Task: estimate the MACE-MPA-0 (machine-learned potential) result for InB5N6 (space group P3m1, no. 156).
Answer: bulk modulus 243 GPa

Task: estimate the PET-OMat-S (machine-learned potential) result for NiCoRuSi6 (space group P3m1, no. 156).
Answer: elastic stiffness constant C44 47.44 GPa

Task: estimate the r2SCAN+rVV10 result for Ga4TeSe3 (space group P3m1, no. 156).
Answer: directionally averaged hole effective mass (harmonic mean) 0.219 mₑ

Task: estimate the DFT-PBEsol result for 2H-GaAs (-1.6% [1-100] uniaxial strain).
Answer: lowest zone-center optical phonon frequency (negative if imaginary) 52.05 1/cm

Q: What does DFT (LDA) give for W4Se3Te5 (space group Pm, no. 6) ((001) plane strained biaxially by +1%)?
A: The calculated Eg is 0.00 eV.

Task: estimate the DFT-r2SCAN result for TcO2 (space group Fm-3m, no. 225) (remark: doubtful: it includes the strain energy of another functional's geometry).
Answer: total energy with respect to the P21/c structure 332.2 meV/atom

Q: What does LAK give for ZrHfN (space group Cmmm, no. 65)?
A: The density of states at the Fermi level is 0.399 states/eV per atom.

Q: What does DFT-r2SCAN give for Al2InSb3 (space group P1, no. 1) (+4.5% [001] uniaxial strain)?
A: The mean atomic volume is 32.0 Å³ per atom.

Q: What does GW (G0W0@PBE) give for CsAg3O2 (space group P-3m1)?
A: The calculated min. direct gap is 2.838 eV.

Task: estimate the DFT-PBEsol result for GaFe3O (space group Pm-3m, no. 221).
Answer: ΔHf -0.31 eV per atom

Task: estimate the DFT-r2SCAN result for Pd3PtSi4 (space group R3, no. 146).
Answer: mean atomic volume 14.5 Å³ per atom

Task: estimate the optB88-vdW result for Ag.
Answer: mean atomic volume 17.8 Å³ per atom
In the lab, it shows a volume of 17.06 Å³/atom (diffraction).

Task: estimate the DFT-PBE result for GaPO4 (space group I-4, no. 82).
Answer: mean atomic volume 15.6 Å³ per atom
Experiment gives GaPO4 (P3121) a volume of 12.74 Å³/atom (293 K, diffraction).

Q: What does DFT-PBEsol give for HfSc2BaO6 (space group P4/mmm, no. 123)?
A: The conduction-band effective mass is 0.58 mₑ.

Task: estimate the r2SCAN+rVV10 result for Pb2Si3C3Sn2 (space group R3m, no. 160).
Answer: mean density of states in a window of roughly ±0.2 eV centred on EF 0.289 states/eV per atom

Q: What does GW (G0W0@LDA) give for marcasite-type RuP2 (space group Pnnm, no. 58) ((100) plane strained biaxially by +3%)?
A: The calculated Eg is 0.80 eV.
Measurements on unstrained RuP2 (Pnnm) find an optical gap of 1.0 eV (298 K, approximate, sintered sample, diffuse reflectance).

Task: estimate the DFT-PBEsol result for TiSi3O8 (space group Cmmm, no. 65) (in the unit cell of GeSi3O8).
Answer: low-frequency dielectric constant 20.8

Task: estimate the MACE-MPA-0+D3(BJ) (machine-learned potential) result for Ba2SrTi3O9 (space group P3m1) (-1% uniaxial strain along [1-100]).
Answer: mean atomic volume 12.7 Å³ per atom

Q: What does DFT-r2SCAN give for SnHfPb2O6 (space group P4/mmm, no. 123) (pressurized to 5 GPa)?
A: The relative volume change is -2.608 %.

Task: estimate the DFT (LDA) result for In4PN3 (space group P-43m).
Answer: mean atomic volume 17.5 Å³ per atom

Task: estimate the DFT-PBE result for NbVLi2S6 (space group R-3, no. 148).
Answer: ΔHf -0.92 eV per atom

Task: estimate the DFT (LDA) result for Cu3Sn (space group P63/mmc) (-3% biaxial strain in the (0001) plane).
Answer: mean density of states in a window of roughly ±0.2 eV centred on EF 0.262 states/eV per atom and average in-plane stress (σxx + σyy)/2 (tensile > 0) -6.736 GPa

Task: estimate the r2SCAN+D3(BJ) result for Cd2SrAs2 (space group P-3m1, no. 164) ((0001) plane strained biaxially by +2.4%).
Answer: calculated min. direct gap 0.616 eV

Task: estimate the DFT-PBE result for SiSn (space group C2/c).
Answer: smallest first-neighbour distance of silicon 2.385 angstrom and longest Si–neighbour distance in the first coordination sphere 2.631 angstrom